DFT results

formula  symmetry  system  method  remark  result  experiment
InAuSn  F-43m  -  r²SCAN  -  average distance an electron travels between collisions at 300 K 11.13 nm  -
In₂GaAl₂N₅  R3m, no. 160  -  r²SCAN  without LO-TO splitting  highest phonon wavenumber at q = 0 (without LO–TO splitting) 809 cm^-1  -
K3H2F  I4/mmm  -  r²SCAN  -  electron band mass 1.23 m0  -
Sc₂NiGa  P4/mmm, no. 123  -  HSE  -  calculated energy gap 0.00 eV  -
Al2NP  R3m  -  HSE  -  lowest zone-centre optic mode frequency (negative when imaginary) 84.24 cm^-1  -
GeSiS₄  I-4, no. 82  -  HSE  -  calculated energy gap 3.71 eV  -
Ba₂SrCaTe₄  Cmmm, no. 65  -  r²SCAN  -  ΔEf -2.00 eV atom⁻¹  -
ZnHfS₂O  Cc, no. 9  -  MACE-MPA-0 (machine-learned potential)  -  ΔEf -1.65 eV atom⁻¹  -
CaMg₂N₂  P-3m1, no. 164  -  r²SCAN  -  calculated energy gap 2.78 eV  band gap = 3.25 eV (powder, optical reflectance)
thortveitite (Sc2Si2O7)  C2/m  -  GGA-PBEsol  -  atomic volume 11.5 A^3/atom  volume = 11.47 Å³/atom (diffraction)
PtInSn  F-43m, no. 216  -  GGA-PBEsol  doubtful  electronic density of states near the Fermi level (within about 0.4 eV) 0.347 states/eV per atom; alloy formation enthalpy from the Fm-3m parent compounds PtSn₂ and PtIn₂ -29.09 meV per atom  -
rock-salt NaBr  Fm-3m  -  r²SCAN  -  calculated energy gap 5.05 eV  band gap = 7.4 eV
GaAl₆P₄As₃  R3m, no. 160  -  GGA-PBEsol  -  calculated lowest direct band-gap energy E_dir 1.552 eV  -
Ta₃ZrC₄  P-6m2, no. 187  -  rVV10  -  ΔEf -0.53 eV atom⁻¹  -
Zr₃Zn  Pmmm, no. 47  -  r2SCAN-L  doubtful  average Fermi velocity 2.444 10⁵ m/s  -
BaScAuTe3  Cmcm  -  MACE-MPA-0 (machine-learned potential)  -  ΔEf -1.15 eV atom⁻¹  -
MgCdS₂  I-42d, no. 122  -  vdW-DF  -  calculated energy gap 2.15 eV  -
SrCu₄Ag  F-43m, no. 216  -  r²SCAN  -  λep 0.439; average distance an electron travels between collisions at 300 K 8.324 nm  -
CdSn  Pm-3m, no. 221  -  PET-MAD-S 1.6 (machine-learned potential)  without LO-TO splitting  highest phonon wavenumber at q = 0 (without LO–TO splitting) 93 cm^-1  -
Ga₂AlN₂P  Imm2, no. 44  -  WC  -  Debye temperature from elastic constants 569.8 K  -
In₂Al₂P₃Sb  R3m, no. 160  -  r2SCAN+SOC  -  atomic volume 25.2 A^3/atom  -
Pt2Mo-type VNi₂  -  under biaxial strain of +0.8% in the (010) plane  GGA-PBEsol  -  electronic density of states near the Fermi level (within about 0.2 eV) 0.863 states/eV per atom; average Fermi velocity 3.407 10⁵ m/s; strain energy 0.941 meV per atom; mean in-plane stress (negative in compression) 1.660 GPa  -
W₂FeB₂  Immm, no. 71  -  PET-OMAD-S (machine-learned potential)  -  bulk elastic modulus 323 GPa  -
CaFeO₄  I4₁/a, no. 88  -  HSE  -  calculated lowest direct band-gap energy E_dir 3.084 eV; maximum site-projected spin moment 1.480 μB  -
Rb2SBr4I2  C2/m  -  BEEF-vdW  doubtful  harmonic mean of the directional hole effective masses 1.075 m0  -
Al₄PAs₂Sb  I-42m, no. 121  +2% [100] uniaxial strain  DD-RSH-CAM  -  calculated energy gap 1.74 eV  -
TiNi₂Si₂  I4/mmm, no. 139  -  HSEsol  -  calculated energy gap 0.00 eV  -
VGe2  I4/mmm  -  HSE  -  calculated energy gap 0.00 eV  -
Ir₁₀CoNi  I4/mmm, no. 139  -  PBEsol+DMFT  -  largest long-lived d-shell local moment in the paramagnetic state 0.864 μB; maximum short-time (τ = 0) d-shell moment 1.635 μB; quasi-particle mass in units of the bare band mass 1.415  -
Rb2CaThS4  P2/m  -  LMBJ  -  harmonic mean of the directional hole effective masses 1.508 m0  -
KGaAsH  P3m1, no. 156  -  r²SCAN  -  atomic volume 21.2 A^3/atom  -
CsRb₃Br₈  Cm, no. 8  -  GGA-PBEsol  -  atomic volume 41.0 A^3/atom  -